Formula, Symmetry, Case, expt., Theory, Remark, Result
Ba5Nb5O14, P2/m, -, -, r²SCAN, -, elastic shear modulus 90 GPa; modulus of elasticity 227 GPa
Nb2MnCoSi2, P-62m, -, -, r²SCAN, -, crystallographic density Dx 7.05 g cm⁻³; E_coh per atom 5.62 eV/atom; Fermi-level density of states 0.434 per eV per atom
triclinic Ga₂SiO₃, P1̄, -, -, r²SCAN, -, heat of formation -2.02 eV/atom
hexagonal LiBaAs(202̄1) slab, P6̄m2, -, -, r²SCAN, may be polar, surface energy γ 0.64 J m-2
monoclinic TlBaF₅, C2/c, -, -, r2SCAN+rVV10, -, net magnetic moment μ 0.00 Bohr magnetons per atom
Fe3O4, Cmcm, -, "Fe3O4 (Fd-3m): ordered moment = 3.7 μB (powder, for Fe, 298 K, B (octahedral) site, room temperature uncertain), saturation magnetisation = 0.603 T (bulk value)", r2SCAN+U, -, maximum local moment m_max 3.89 Bohr magnetons; net magnetization 0.00 T; energy gain of the FM state over the most stable alternative spin configuration -106 meV per magnetic atom
tetragonal Be₇C₂N₂, P4̄m2, -, -, "diffusion Monte Carlo on cohesion (with LDA's fixed nodes, against r2SCAN)", -, DMC correction to E_coh -0.25 eV/atom
beta-B2O3, Cmc21, "ion: O, by: vacancy, directions: 1", -, "r2SCAN (on a learned potential's structures, which DFT didn't relax again where its forces were small, with any size correction from that potential's own relaxations)", -, activation energy for oxygen migration by the vacancy mechanism along the most favourable path 2.47 eV
2H-NbSe2, P63/mmc, -, -, r2SCAN+DMFT at 600 K with a fixed double counting, -, "DMFT magnetic-ion character of the band-edge states (lesser of the two edge values, 0 if there is no gap or a broad band defines it) 0.00 %"
orthorhombic Mo₂Mn₄Zn₅Al₂B₂, Cmmm, "double counting: fixed, kelvin: 600", -, r2SCAN+DMFT at 600 K with a fixed double counting, -, "DMFT magnetic-ion character of the band-edge states (lesser of the two edge values, 0 if there is no gap or a broad band defines it) 0.00 %"
cubic Fe₃CoN, Pm3̄m, -, -, r²SCAN, -, cell volume per atom 10.7 A^3/atom
tetragonal LiGdHfO₄, I4̄m2, -, -, r²SCAN, -, "calculated smallest direct band-gap energy Eg,dir 4.12 eV"
orthorhombic MnPdGe₂, Pmn2₁, -, -, r²SCAN, -, crystallographic density Dx 8.04 g cm⁻³; decomposition energy (negative if stable) 50 meV per atom; E_coh per atom 4.02 eV/atom; Fermi-level density of states 0.38 per eV per atom
Nb5Si3, I4/mcm, -, volume = 16.03 Å³/atom (diffraction), r²SCAN, -, cell volume per atom 16.1 A^3/atom
rhombohedral K₄Cr₄Te₇Se, R3m, -, -, r2SCAN+rVV10, -, crystallographic density Dx 4.98 g cm⁻³; decomposition energy (negative if stable) 79 meV per atom; E_coh per atom 3.20 eV/atom
rhombohedral LiBiSe₂, R3̄m, -, -, HSE06, -, calculated band-gap energy 1.54 eV